Computed values

Calculations on Co$_4$NiZn in Amm2, no. 38 with r2SCAN yield a ΔE$_f$ of 0.02 eV atom⁻¹.

With r2SCAN+rVV10, we obtain for Ca$_2$Rb$_7$Se$_{16}$Y$_7$ in R3m, no. 160 a ΔE$_f$ of -2.05 eV atom⁻¹.

Calculations on Eu$_2$GeSe$_4$ in P2$_1$, no. 4 with r2SCAN yield a cell volume per atom of 28.0 A^3/atom. Experimentally, it has a volume of 28.02 Å³/atom (diffraction).

With r2SCAN+U, we obtain for O$_7$V$_3$ in P$\bar{1}$, no. 2 (remark: the magnetic order is undecided) a magnetic moment of 0.10 μ_B/atom.

With PBE, we obtain for Cu$_2$O in Pn$\bar{3}$m, no. 224 a calculated minimum direct band gap of 0.48 eV. In the lab, Cu2O (Pn-3m) shows a band gap of 2.17 eV.

Calculations on FeNaS$_2$ in I$\bar{4}$2d, no. 122 with r2SCAN linear response yield a magnon band width W$_{mag}$ (linear-response method) of 191 meV, a linear-response Curie–Weiss temperature Θ$_{CW}$ of -1436 K and a spin-wave velocity (linear response) of 70.7 km s⁻¹.

Calculations on Cl$_4$W in C2/m, no. 12 with HSE06 yield a calculated minimum direct band gap of 1.23 eV.

Calculations on LiO$_5$RbSi$_2$ in Pca2$_1$, no. 29 with r2SCAN yield a r2SCAN electronic dielectric constant of 2.45.

With HSE06, we obtain for kononovite (FMgNaO$_4$S) a magnetic moment of 0.00 μ_B/atom.

With r2SCAN+U, we obtain for O$_9$Ti$_7$ in C2/m, no. 12 a ΔE$_f$ of -2.90 eV atom⁻¹.

With r2SCAN+rVV10, we obtain for BrCl$_5$Pt$_3$ in P2$_1$, no. 4 a density ρ of 6.86 g/cm³ and a cohesive energy per atom of 3.47 eV atom⁻¹.

Calculations on CMgNa$_3$O$_7$P in P2$_1$/m, no. 11 with PBE0 yield a ΔE$_f$ of -2.25 eV atom⁻¹.